First-principles data

At the DFT (r2SCAN) level, LiNbO3-type MgTiO3 (R3c) (+2% biaxial strain in the (10-10) plane, other dimensions held) shows a lowest optical phonon at the zone centre (negative if imaginary) of 234.3 cm⁻¹, a mean electronic relative permittivity of 4.603 and a long-wavelength refractive index (mean over directions) of 2.145. When unstrained MgTiO3 (geikielite (hexagonal), R-3) is measured, the refractive index is 2.19 (mean index).

At the hybrid DFT (HSE06) level, CaAg<sub>2</sub>Cl<sub>4</sub> (C2/m, #12) shows a computed smallest direct gap of 3.921 eV.

At the MACE-MPA-0 (machine-learned potential) level, ordered Mg<sub>0.5</sub>Zn<sub>0.5</sub>Se (R3m, #160) shows an elastic constant C44 of 17.65 GPa, a Poisson's ratio (Hill average) of 0.320, a longitudinal speed of sound in a polycrystal of 4.413 km/s, a transverse speed of sound in a polycrystal of 2.269 km/s and an elastic Debye temperature of 257.2 K.

According to RS-DDH, CuAuCdGeS3Te (P1) has a computed band gap of 0.91 eV.

At the DFT (PBEsol) level, monoclinic zirconium oxide (P2<sub>1</sub>/c, #14) (remark: without LO-TO splitting) shows a highest zone-center phonon of 736 cm⁻¹. Experimentally, it has a highest zone-centre phonon of 757 cm⁻¹ (monoclinic, highest Raman-active mode, Raman spectroscopy).

At the DFT (PBEsol) level, TlNa<sub>4</sub>I<sub>5</sub> (Immm, #71) shows a volume of 34.7 Å³ per atom.

At the DFT (LDA) level, wurtzite cadmium telluride (P6<sub>3</sub>mc, #186) (remark: without LO-TO splitting) shows a highest zone-center phonon of 152 cm⁻¹. Experimentally, CdTe (F-43m) has a highest zone-centre phonon of 141 cm⁻¹ (Raman scattering).

According to PET-MAD-S 1.6 (machine-learned potential), RuMo2Al (Ama2) has a formation energy of -0.23 eV per atom.